{"compound": "rhombohedral Ba3Ti14N21", "space_group": "R3", "method": "r2SCAN meta-GGA", "ΔH_f [eV atom⁻¹]": -1.60}
{"compound": "trigonal Ca3Th3F16", "space_group": "P321", "method": "r2SCAN meta-GGA", "clamped-ion permittivity ε_∞ computed with the r2SCAN functional": 3.15}
{"compound": "monoclinic Mg6TiO8", "space_group": "C2/m", "method": "HSE06 hybrid DFT", "calculated smallest direct band-gap energy E_g,dir [eV]": 4.44, "density [g/cm^3]": 3.60, "signed distance to the hull of all other phases (positive above) [meV/atom]": 21}
{"compound": "Tl2Pb2S3", "space_group": "R-3m", "method": "rev-vdW-DF2", "atomic volume [Å³ per atom]": 28.3}
{"compound": "tetragonal copper(II) aluminate (CuAl2O4)", "space_group": "P4122", "method": "r2SCAN+U", "atomic volume [Å³ per atom]": 9.4, "experiment": "CuAl2O4 (Fd-3m): volume 9.33 Å³/atom (diffraction)"}
{"compound": "tetragonal aluminium nitride (AlN)", "space_group": "P42/mnm", "method": "DFT-LDA", "ΔH_f [eV atom⁻¹]": -1.66, "experiment": "AlN (P63mc): formation enthalpy -76.47 kcal/mol, or -1.658 eV/atom (single crystal, 298.15 K, direct nitridation calorimetry)"}
{"compound": "Li6ZnGeSi2Te2Se8", "space_group": "P21", "method": "r2SCAN+rVV10", "atomic volume [Å³ per atom]": 24.1}
{"compound": "tetragonal Fe2PdPt", "space_group": "P4/mmm", "system": "(212) surface plane", "method": "r2SCAN meta-GGA", "surface energy σ [J m⁻²]": 2.03}
{"compound": "orthorhombic WIr", "space_group": "Pmma", "system": "(001) surface plane", "method": "r2SCAN meta-GGA", "surface energy σ [J m⁻²]": 3.08}
{"compound": "cubic CaTeF6", "space_group": "Fm-3m", "method": "r2SCAN0", "calculated band gap [eV]": 6.77}
{"compound": "Nb2PSe2", "space_group": "P21/m", "method": "r2SCAN meta-GGA", "remark": "the magnetic order is undecided", "net magnetic moment μ [μB per atom]": 0.00}
{"compound": "rhombohedral Y5Zr2N6F2", "space_group": "R-3m", "method": "r2SCAN meta-GGA", "density [g/cm^3]": 6.04, "signed distance to the hull of all other phases (positive above) [meV/atom]": 37, "cohesive energy E_c [eV atom⁻¹]": 6.51, "total DOS at the Fermi energy [per eV per atom]": 0.21}